Calculated properties

a (11-20)-oriented Sn2STe surface (space group R-3m) (8.5 Å thick) was studied in DFT-PBEsol, where its calculated E_gap equals 0.62 eV.

The (010) surface of TiSiO4 (space group Cmmm) (6.2 Å film) was studied in DFT-PBE, where its calculated E_gap equals 1.44 eV.

Within DFT-PBE, a (010)-oriented In2Te2S surface (space group Cm) (6.4 Å thick) is found to have a calculated E_gap of 1.26 eV.

Within DFT (LDA), zinc-blende InP (space group F-43m) is found to have a calculated E_gap of 0.59 eV. Measurements on it find a band gap of 1.35 eV (cubic (-43m)).

The (001) surface of PbWS4 (space group I41/a) (15.5 Å film) was studied in PBEsol0, where its calculated E_gap equals 2.00 eV.

Within HSE03, In3Ga3As4PSb (space group Pm) (remark: doubtful: the step to a band edge, which was taken from another method's bands, may not hold here) is found to have a calculated E_gap of 0.00 eV.

Within HSE06@PBE, a (010)-oriented GaAlAs2 surface (space group Cm) (6.0 Å thick) is found to have a calculated E_gap of 0.82 eV.

Within PBE+D3, a (10-10)-oriented MgGeN2 surface (space group R-3m) (3.4 Å thick) is found to have a calculated E_gap of 0.00 eV. When MgGeN2 (Pna21) is measured, the band gap is 4.28 eV (film, optical transmittance).

Within DFT-HSE06, cubic RbBH4 (space group F-43m) is found to have a calculated E_gap of 7.39 eV.

A film, in (0001) orientation, of Ge3N4 (t ≈ 8 Å, outermost N atoms replaced with As) was studied in DFT-PBEsol, where its calculated E_gap equals 0.89 eV.

Within DFT-PBE, 2H-CuInO2 is found to have a calculated E_gap of 0.23 eV.

Within HSE06@PBE, the (010) surface of Ge5STe4 (space group Cm) (6.1 Å film) is found to have a calculated E_gap of 0.75 eV.

SnGeS2Se2 (space group Cm) was studied in revPBE+D3(BJ) (remark: doubtful: the gap is so narrow that the bands may be crossed or inverted), where its calculated E_gap equals 0.05 eV.

a (010)-oriented GaAl2P3 surface (space group Imm2) (11.7 Å thick) was studied in DFT (LDA), where its calculated E_gap equals 1.16 eV.

The (001) surface of LuN (space group Fm-3m) (11.8 Å film) was studied in DFT (LDA), where its calculated E_gap equals 0.00 eV. In experiments on bulk LuN (rock-salt, Fm-3m), the band gap is 1.55 eV.

GeSnO4 (space group Cmmm) was studied in vdW-DF, where its calculated E_gap equals 0.95 eV.

A nanosheet of CdHgPCl (space group R3m) (2-layer) was studied in r²SCAN+D3(BJ), where its calculated E_gap equals 0.00 eV.

Within DFT-r2SCAN, a (10-10)-oriented RhCo surface (space group R-3m) (4.6 Å thick) is found to have a calculated E_gap of 0.00 eV.

The (100) surface of TiNiGeSi (space group Pmn21) (5.8 Å film) was studied in DFT-r2SCAN, where its calculated E_gap equals 0.00 eV.

a (110)-oriented zinc-blende AlAs surface (22.3 Å thick) was studied in HSE06@PBE, where its calculated E_gap equals 1.64 eV. Experimentally, bulk AlAs (cubic, F-43m) has a band gap of 2.16 eV (indirect).

SnPbSi3Ge5 (space group Cm) was studied in DFT-r2SCAN (remark: doubtful: the gap is so narrow that the bands may be crossed or inverted), where its calculated E_gap equals 0.12 eV.

Ge2BiSbTe5 (space group Cm) was studied in DFT-HSE06, where its calculated E_gap equals 0.21 eV.

Pb3CGe2 (space group F222) was studied in PBEsol+D3, where its calculated E_gap equals 0.00 eV.

Ga6PN5 (space group Cm) was studied in HSE06@PBE, where its calculated E_gap equals 2.05 eV.

chalcopyrite ZnSiAs2 was studied in HSE06@PBE, where its calculated E_gap equals 1.76 eV. In the lab, it shows a band gap of 1.7 eV (chalcopyrite, 298 K).

Within PBE0@PBE, InAlP2 (space group P3m1) is found to have a calculated E_gap of 2.85 eV. Experimentally, Al0.5In0.5P (alloy, F-43m) has a smallest direct gap of 2.69 eV (film, 5 K).

a (11-20)-oriented GeSi3 surface (space group R3m) (5.8-Å-thick slab passivated with hydrogen) was studied in DFT-PBEsol, where its calculated E_gap equals 1.38 eV.

Within DFT-HSE06, a (11-20)-oriented Zn2AsBr surface (space group R3m) (4.0 Å thick) is found to have a calculated E_gap of 3.28 eV.

Within HSE06@PBE, a sheet of Sb2Se2Te (space group R3m) (1 layer) is found to have a calculated E_gap of 1.10 eV.

Within DFT-PBEsol, a (110)-oriented AuAlGa surface (space group F-43m) (6.4 Å thick) is found to have a calculated E_gap of 0.00 eV.

Mo4S5Te2Se (space group Pm) was studied in GW (G₀W₀@PBEsol), where its calculated E_gap equals 0.68 eV.

Within LAK, BiSb (space group R3m) (remark: doubtful: the gap is so narrow that the bands may be crossed or inverted) is found to have a calculated E_gap of 0.09 eV.